DFT results

orthorhombic Ca2Al2O5 (C2A) in Ima2, Cu_Ca defect, 1 in 8 by DD-RSH-CAM => calculated widest DOS gap near the Fermi level E_F 7.084 eV, calculated HOMO-LUMO gap 7.084 eV, total spin moment per cell 1 μ_B, maximum spin magnetic moment on a single atom 0.902 μ_B
trigonal YbCd2Sb2 in P-3m1 by r²SCANh (remark: 4f levels left out) => calculated widest DOS gap near the Fermi level E_F 0.909 eV, calculated HOMO-LUMO gap 0.909 eV
hexagonal Mo2SSe2Te in P-6m2 by mTASK => calculated widest DOS gap near the Fermi level E_F 0.263 eV, calculated HOMO-LUMO gap 0.263 eV
rhombohedral LiLa2FeO6 in R-3, Au_Fe defect, 1 in 4 by r²SCAN+rVV10 (remark: not the ground state) => calculated widest DOS gap near the Fermi level E_F 1.431 eV, calculated HOMO-LUMO gap 1.431 eV
hexagonal CsRbY2Se4 in P-6m2, neutral V_Se defect (site 2 of 2), 32-atom cell by HSE => calculated widest DOS gap near the Fermi level E_F 2.062 eV, calculated HOMO-LUMO gap 0.490 eV, total spin moment per cell 0.000 μ_B, maximum spin magnetic moment on a single atom 0.000 μ_B
chalcopyrite copper aluminium disulphide in I-42d, Pt_Cu defect, 1 in 8 by CAM-B3LYP => calculated widest DOS gap near the Fermi level E_F 2.180 eV, calculated HOMO-LUMO gap 0.000 eV, total spin moment per cell 1 μ_B, maximum spin magnetic moment on a single atom 0.554 μ_B; vs experimental value: undoped CuAlS2 (I-42d): band gap = 3.5 eV (optical absorption and thermoreflectance)
tetragonal LiYB4H16 in P-42m, neutral H_i defect, 44-atom cell by GW (G₀W₀@r²SCAN) => calculated widest DOS gap near the Fermi level E_F 5.028 eV, calculated HOMO-LUMO gap 5.028 eV
β-YDS in C2/m, Pd_Y defect, 1 in 6 by GW (G₀W₀@r²SCAN) (remark: doubtful) => calculated widest DOS gap near the Fermi level E_F 2.865 eV
orthorhombic ordered Sc0.4Al0.6N in Imm2 by r²SCAN => calculated widest DOS gap near the Fermi level E_F 3.121 eV, calculated HOMO-LUMO gap 3.121 eV
orthorhombic Cd5Hg2S6Se in Imm2 by TASK => calculated widest DOS gap near the Fermi level E_F 1.360 eV, calculated HOMO-LUMO gap 1.360 eV
orthorhombic In6NP5 in Pmm2 by MN15 => calculated widest DOS gap near the Fermi level E_F 0.533 eV, calculated HOMO-LUMO gap 0.533 eV
rhombohedral YInSe2 in R-3m, Ba_Y defect, 1 in 7 by DFT-LDA => calculated widest DOS gap near the Fermi level E_F 0.726 eV, calculated HOMO-LUMO gap 0.000 eV
tetragonal Sn2Si5Ge7 in I-4m2, Al_Sn defect, 1 in 4 by HSE => calculated widest DOS gap near the Fermi level E_F 0.421 eV, calculated HOMO-LUMO gap 0.000 eV
trigonal Ba2SrSb2 in P-3m1 by HSE12s => calculated widest DOS gap near the Fermi level E_F 0.712 eV, calculated HOMO-LUMO gap 0.712 eV
monoclinic Hf2SnGeO8 in P2/m, neutral V_O defect (next to 1 Ge and 2 Hf), 24-atom cell by DD-RSH-CAM+SOC => calculated widest DOS gap near the Fermi level E_F 3.416 eV, calculated HOMO-LUMO gap 3.416 eV
trigonal CaH2O2 in P-3m1, neutral V_Ca defect, 45-atom cell by r²SCAN+D3(BJ) => calculated widest DOS gap near the Fermi level E_F 4.922 eV, calculated HOMO-LUMO gap 0.019 eV
orthorhombic KNa2P in Pmmn, neutral F_i defect, 32-atom cell by PBEsol0 (remark: doubtful: a hybrid seldom loses a moment, so this one has probably kept a false state from its start) => calculated widest DOS gap near the Fermi level E_F 0.788 eV, calculated HOMO-LUMO gap 0.000 eV, total spin moment per cell 0.000 μ_B, maximum spin magnetic moment on a single atom 0.193 μ_B
monoclinic MgMnBi2S4Cl2 in C2/m by DD-r²SCANH (remark: not the ground state) => calculated widest DOS gap near the Fermi level E_F 2.548 eV, calculated HOMO-LUMO gap 2.548 eV, maximum spin magnetic moment on a single atom 4.545 μ_B
CsRbHgTe in F-43m, neutral Rb-on-Cs antisite, 32-atom cell by HSE => calculated widest DOS gap near the Fermi level E_F 2.551 eV, calculated HOMO-LUMO gap 2.551 eV
YCuSe2 in P21/c, Hf substituting for Y, 1 in 8 by HSE => calculated widest DOS gap near the Fermi level E_F 1.509 eV, calculated HOMO-LUMO gap 0.000 eV
trigonal RbScS2O8 in P-3 by LMBJ => calculated widest DOS gap near the Fermi level E_F 5.598 eV, calculated HOMO-LUMO gap 5.598 eV
MgHfTi2O7 in C2, Cl substituting for O (site 1 of 4), 1 in 21 by HSE => calculated widest DOS gap near the Fermi level E_F 3.182 eV, calculated HOMO-LUMO gap 2.051 eV, total spin moment per cell 1 μ_B, maximum spin magnetic moment on a single atom 0.675 μ_B
monoclinic ordered MgSe0.5Te0.5 in Cm, As_Se defect (site 2 of 2), 1 in 12 by DD-r²SCANH (remark: doubtful) => calculated widest DOS gap near the Fermi level E_F 1.866 eV
rhombohedral Li2HfTeO6 in R3, neutral V_Hf defect, 70-atom cell by DSH (remark: doubtful) => calculated widest DOS gap near the Fermi level E_F 2.208 eV; vs experimental value: undoped Li2HfTeO6 (R3): band gap = 3.98 eV (powder)
PdGeSe4, nanosheet by HSE12 => calculated widest DOS gap near the Fermi level E_F 1.259 eV, calculated HOMO-LUMO gap 1.259 eV
InGa5P6 in P2, neutral Ga vacancy (site 1 of 3), 24-atom cell by HSE => calculated widest DOS gap near the Fermi level E_F 1.671 eV, calculated HOMO-LUMO gap 0.000 eV
Cu6TaVTe8 in P-4m2, Sb substituting for Te (next to 3 Cu and 1 V), 12.5% Sb by SCAN => calculated widest DOS gap near the Fermi level E_F 0.666 eV, calculated HOMO-LUMO gap 0.000 eV
GaAlSe3, neutral Al_Ga defect in a sheet, 30-atom cell by HSE => calculated widest DOS gap near the Fermi level E_F 2.769 eV, calculated HOMO-LUMO gap 2.769 eV
Ga4PAs2Sb in P-42m, neutral P-on-As antisite, 32-atom cell by mTASK => calculated widest DOS gap near the Fermi level E_F 1.104 eV, calculated HOMO-LUMO gap 1.104 eV
tetragonal HfV2WO10 in P4, Si_V defect, 1 in 4 by M06 (remark: doubtful: the moment doesn't fit the electron count, so bands are partly filled on this k-mesh) => calculated widest DOS gap near the Fermi level E_F 2.336 eV, calculated HOMO-LUMO gap 0.000 eV, total spin moment per cell 0.500 μ_B, maximum spin magnetic moment on a single atom 0.260 μ_B
SrTa2V2O11 in Cm, Zr substituting for V (site 2 of 2), 1 in 4 by r²SCAN (remark: doubtful) => calculated widest DOS gap near the Fermi level E_F 1.730 eV
monoclinic Mg3Sn2ZnO6 in Pm, Pb_Sn defect (site 1 of 2), 1 in 4 by HSE06+D3(BJ) => calculated widest DOS gap near the Fermi level E_F 2.736 eV, calculated HOMO-LUMO gap 2.736 eV